Sc₂HfO₅ (scandium hafnium oxide) in Cmc2₁, under uniaxial strain of -3.6% in the [100] direction by MACE-MPA-0 (machine-learned potential) → mean atomic volume 13.5 Å³ per atom
W2MoSi6 in Immm by DFT-PBE → mean atomic volume 13.7 Å³ per atom
Al₃Ga₂NP₄ in Cm by DFT-PBEsol → mean atomic volume 17.9 Å³ per atom
ordered BaCuP₀.₅Sb₀.₅ in P6̄m2 by PET-OMAD-S (machine-learned potential) → mean atomic volume 25.4 Å³ per atom
B2 nickel monoaluminide in Pm3̄m, -0.8% biaxial strain parallel to (110) by DFT-PBE → mean atomic volume 12.0 Å³ per atom [observed: unstrained NiAl (Pm-3m): volume 11.96 Å³/atom (diffraction)]
TiO2 in C2/c by DFT-PBE → mean atomic volume 24.8 Å³ per atom [observed: TiO2 (P42/mnm): volume 10.39 Å³/atom (diffraction)]
ordered Mg₀.₂Zn₀.₈O in P6₃mc by SevenNet-l3i5 (machine-learned potential) → mean atomic volume 12.4 Å³ per atom
MgGeO3 in Cm, +0.5% uniaxial strain along [100] by rigid-ion Morse (force field) → mean atomic volume 10.9 Å³ per atom [observed: unstrained MgGeO3 (C2/c): volume 10.88 Å³/atom (293 K, diffraction)]
Na₂PdC₂ (sodium palladium carbide) in P3̄m1, +2.4% biaxial strain parallel to (0001) by PET-OMat-S (machine-learned potential) → mean atomic volume 19.4 Å³ per atom
ordered Sn₀.₅Si₀.₅O₂ in Cmmm, -4.5% biaxial strain parallel to (100) by DFT-PBE → mean atomic volume 9.6 Å³ per atom
ordered W₀.₅Mo₀.₅ in Cmme, -0.8% biaxial strain parallel to (001) by DFT-r2SCAN → mean atomic volume 15.6 Å³ per atom
TaNbMo4P6 in Cm by PET-OMAD-S (machine-learned potential) → mean atomic volume 14.5 Å³ per atom